Calculated properties

Calculations on Vac_Se× in cadmium zinc selenide (CdZn3Se4) in P-43m, No. 215 (Se-rich limit) with r²SCAN+rVV10 yield an E_f of 3.4 eV.
When ZnSiP2 (I-42d) is measured, the band gap is 2.08 eV (300 K, pseudodirect, reflectance spectra). Calculations on chalcopyrite ZnSiP2 with HSE06+D3 yield a computed electronic band gap of 1.9 eV.
With DFT-r2SCAN, we obtain for the (010) surface of Sr3Bi5 intermetallic in Fdd2, No. 43 a γ_surf of 0.4 J/m^2.
Calculations on the (001) surface of SrPO3F in P21/c, No. 14 with band alignment (HSE06, as a correction to r²SCAN) (remark: about 0.5 eV less on a face of like energy) yield a valence-band discontinuity ΔE_v seen by holes from cubic SiC (HSE06 hybrid functional) of 1.79 eV and a lowest carrier injection barrier from cubic-phase SiC calculated with HSE06 for the lowest-energy facet of 1.79 eV.
With DFT-r2SCAN, we obtain for SrAl2O4 in R-3m a compression modulus of 81 GPa.
With the study of adsorption in HSE06+D4 (starting from r²SCAN's structures), we obtain for the (01-12) surface of delafossite CuInO2 an adsorption energy E_ads of OH calculated using HSE06 with the D4 dispersion correction of 0.53 eV.
With r²SCANh, we obtain for beryllium aluminum tin arsenide (Be8AlSn7As16) in I-4, No. 82 a volume per atom of 22 Å^3/atom.
With DFT-r2SCAN, we obtain for Ga2AlAsTe3 in Cm an E_f of -0.4 eV/atom.
Calculations on CaPo in Fm-3m with r²SCAN+rVV10 yield an E_f of -1.6 eV/atom.
With DFT-r2SCAN, we obtain for titanium tin oxide (Ti2Sn3O10) in Cmm2, No. 35 a net magnetization of 0.0 Bohr magnetons per atom.
With DFT-r2SCAN, we obtain for silver indium gallium selenide (Ag2InGaSe4) in I-4, No. 82 a net magnetization of 0.0 Bohr magnetons per atom.
Calculations on strontium iodide (SrI2) in Pbca, No. 61 with DD-RSH-CAM with spin-orbit coupling yield a computed energy by which the lowest direct gap exceeds the band gap with the DD-RSH-CAM functional of 0.00 eV.
Calculations on strontium magnesium gallium oxide (Sr7Mg16GaO24) in Fmm2, No. 42 with DFT-r2SCAN yield a volume per atom of 12 Å^3/atom.
Calculations on mercury neptunium oxide (Hg2NpO4) in P21/c, No. 14 with r²SCAN+rVV10 yield an E_f of -1.9 eV/atom.
As measured, SrAlSiN3 (orthorhombic, Cmc21) has a density of 4.145 g/cm³ (calculated from X-ray cell). With DFT-r2SCAN, we obtain for SrAlSiN3 in P21, No. 4 a crystallographic density D_x of 4.19 g/cm^3, a decomposition energy ΔE_d (compound minus competing phases) of 5 meV/atom and a cohesive energy of the solid of 5.53 eV/atom.
With RPBE, we obtain for the (100) surface of nickel titanium oxide (Ni2TiO4) in Fd-3m, No. 227 a Cl adsorption energy (RPBE) of 0.04 eV.
With DFT-r2SCAN, we obtain for interstitial H in β-PtO2 in Pnnm (remark: may include the filling of a band, with a doubt in its output) an interstitial hydrogen binding energy of 0.07 eV.
With G0W0@r²SCAN, we obtain for BaRh2Ge4S6 in Pbca, No. 61 (start: r²SCAN) a lowest direct QP gap from one-shot GW starting from r2SCAN of 2.12 eV and a lowest direct bandgap relative to the fundamental bandgap (one-shot GW from r2SCAN) of 0.00 eV.
Calculations on potassium tin sulfide (K2SnS2) in P21/c, No. 14 with DFT-HSE06 yield a computed direct band gap of 3.04 eV.
With DFT-r2SCAN, we obtain for bismuth tungsten oxide (Bi17W3O34) in P1, No. 1 a crystallographic density D_x of 8.84 g/cm^3, a decomposition energy ΔE_d (compound minus competing phases) of 58 meV/atom and a cohesive energy of the solid of 4.45 eV/atom.
Calculations on Zn_i in As2Te2S in R-3m, No. 166 with the study of a defect (r²SCAN+rVV10, against HSE06's band edges) yield a mid-gap defect formation energy in the most favourable chemical-potential limit of 1.69 eV and an interstitial formation energy at mid-gap (elemental reference) of 0.05 eV.
With DFT-r2SCAN, we obtain for Vac_N× in zinc gallium tin nitride (ZnGa2SnN4) in I-42m, No. 121 (remark: unsure) a total magnetic moment change ΔM upon vacancy formation of 0.00 μ_B.
With the study of adsorption in HSE06+D4 (starting from r²SCAN's structures), we obtain for the (0001) surface of MgNi4O8 in R-3m (slab: large) an adsorption energy E_ads of H2O calculated using HSE06 with the D4 dispersion correction of -1.71 eV.
Calculations on the (061) surface of YGeSi in Cmcm, No. 63 with DFT-r2SCAN yield a work function φ of 4.3 eV.
Calculations on the (100) surface of In2TeSe4 in I4/m, No. 87 with DFT-r2SCAN yield an ionization potential of 6.1 eV.
Calculations on Fe2Ga intermetallic in Pnma, No. 62 with DFT-r2SCAN yield a net magnetization of 1.7 Bohr magnetons per atom.
With r²SCAN+U, we obtain for calcium titanium oxide (CaTiO3) in R-3, No. 148 (remark: the crystal is unstable) a reaction energy for O2 evolution of 9.05 eV per molecule.
Calculations on the (11-22) surface of ScAgSn intermetallic in P-62m, No. 189 with DFT-r2SCAN yield a γ_surf of 1.2 J/m^2.
With DFT-r2SCAN, we obtain for the (11-22) surface of epsilon-TaN in P-62m, No. 189 a γ_surf of 2.7 J/m^2.
Calculations on Zr6AuBi2 in P-62m with DFT-r2SCAN yield a compression modulus of 114 GPa.
As measured, KNdTe4 (P4/nbm) has a volume of 34.78 Å³/atom (diffraction). Calculations on KNdTe4 in P4/nbm with DFT-HSE06 yield a volume per atom of 36 Å^3/atom.
Calculations on CdInSbTe in R3m, No. 160 with r²SCAN+rVV10 yield a crystallographic density D_x of 5.70 g/cm^3, a decomposition energy ΔE_d (compound minus competing phases) of 17 meV/atom and a cohesive energy of the solid of 2.66 eV/atom.